Computed values

1. Ni2PI (R-3m): DFT-PBE energy of formation -0.10 eV/atom
2. HfNb2TiSi8 (Cm): SevenNet-0 (machine-learned potential) energy of formation -0.56 eV/atom
3. Pt2Pd3Ge2Si3 (P3m1): DFT-PBEsol energy of formation -0.24 eV/atom
4. Ba2SrZr3O9 (Pmm2): MACE-MPA-0 (machine-learned potential) energy of formation -3.37 eV/atom
5. Pb2RuNbO6 (P4/mmm): DFT-PBEsol (remark: doubtful: it includes the strain energy of another functional's geometry) energy of formation -1.60 eV/atom
6. MgZnW2O8 (P2): DFT (LDA) (remark: doubtful: it includes the strain energy of another functional's geometry) energy of formation -2.55 eV/atom
7. RuRh2Ni3Al6 (Pmm2): DFT-PBEsol energy of formation -0.81 eV/atom
8. InAlP2 (P3m1): DFT-r2SCAN (remark: doubtful: it includes the strain energy of another functional's geometry) energy of formation -0.52 eV/atom
9. YSc3InN5 (Cm): DFT-PBEsol energy of formation -1.56 eV/atom
10. AgMgHBr2 (Pmmm): DFT (LDA) energy of formation -0.75 eV/atom
11. Sc2GaAlO6 (R3): MS2 (remark: doubtful: it includes the strain energy of another functional's geometry) energy of formation -3.14 eV/atom
12. WPbO4 (Pnna): DFT-PBEsol energy of formation -1.95 eV/atom; vs experiment: WPbO4 (I41/a): formation enthalpy = -1122 kJ/mol (298 K)
13. SnSiO4 (P2_12_12): MACE-MPA-0 (machine-learned potential) energy of formation -2.13 eV/atom
14. wurtzite HgTe (P6_3mc), initialized in the wurtzite phase: r2SCAN+rVV10 energy of formation -0.15 eV/atom; vs experiment: HgTe (F-43m): formation enthalpy = -33.9 kJ/mol (298 K)
15. MgTe (Fm-3m), started as P3121: r2SCAN+D3(BJ)-ATM energy of formation -1.00 eV/atom; vs experiment: MgTe (P63mc): formation enthalpy = -208 kJ/mol (powder, tabulated experimental enthalpy)
16. W3Sb7 (Im-3m): revTPSS (remark: doubtful: it includes the strain energy of another functional's geometry) energy of formation 0.11 eV/atom
17. AlBNSb (P-6m2): PBE+D3(BJ) energy of formation 0.33 eV/atom
18. BaFeSnTe4 (I-4): DFT-PBEsol (remark: doubtful: it includes the strain energy of another functional's geometry) energy of formation -0.37 eV/atom
19. Pb2SSe (R-3m): LAK (remark: doubtful: it includes the strain energy of another functional's geometry) energy of formation -0.70 eV/atom
20. LuYSc2O6 (P4/mmm): DFT-PBEsol (remark: doubtful: it includes the strain energy of another functional's geometry) energy of formation -3.22 eV/atom
21. PtCo3Si4 (Pm): PET-OMat-S (machine-learned potential) energy of formation -0.56 eV/atom
22. SnSi3Se8 (Pmmm): BLYP (remark: doubtful: it includes the strain energy of another functional's geometry) energy of formation 0.05 eV/atom
23. GeSSe (P2/m): optB88-vdW energy of formation -0.21 eV/atom
24. Ga5Sb3Bi2 (R3m): PET-OMat-S (machine-learned potential) energy of formation -0.06 eV/atom